monteponite (CdO) by revPBE+D3(BJ) => ΔH$_f$ -1.0 eV atom⁻¹; vs lab value: formation enthalpy -258.4 kJ/mol (298 K, Kubaschewski thermochemical tables)
CaTiAsBr in Pmm2 by PBE (remark: doubtful: it includes the strain energy of another functional's geometry) => ΔH$_f$ -0.8 eV atom⁻¹
beta-TaNO in P2$_1$/c by LDA (remark: doubtful: it includes the strain energy of another functional's geometry) => ΔH$_f$ -2.5 eV atom⁻¹
PdTiGe in P4/nmm by SCAN => ΔH$_f$ -0.5 eV atom⁻¹
SrGdO$_2$Br in Cmcm by PBE+U => ΔH$_f$ -3.2 eV atom⁻¹
ordered Ge$_{0.5}$Sn$_{0.25}$Si$_{0.25}$O$_2$ in Pmmm by PBEsol => ΔH$_f$ -1.9 eV atom⁻¹
Sr2TiSnO6 in P4/m by PW91 (remark: doubtful: it includes the strain energy of another functional's geometry) => ΔH$_f$ -2.7 eV atom⁻¹
ordered CuS$_{0.5}$Se$_{0.5}$ in P$\bar{6}$m2 by PBE => ΔH$_f$ 0.0 eV atom⁻¹
SnSb$_2$Te$_4$ in I$\bar{4}$m2 by PET-OMat-S (machine-learned potential) => ΔH$_f$ -0.1 eV atom⁻¹; vs lab value: SnSb2Te4 (R-3m): formation enthalpy -143.6 kJ/mol (298 K, EMF measurements)
AgAsS$_2$ in R$\bar{3}$m by MACE-MPA-0 (machine-learned potential) => ΔH$_f$ 0.0 eV atom⁻¹
Cd$_4$Mg$_2$SeS$_5$ in P3m1 by PBE (remark: doubtful: it includes the strain energy of another functional's geometry) => ΔH$_f$ -0.9 eV atom⁻¹
LiLaTa$_2$O$_7$ in I$\bar{4}$m2 by PBEsol => ΔH$_f$ -3.0 eV atom⁻¹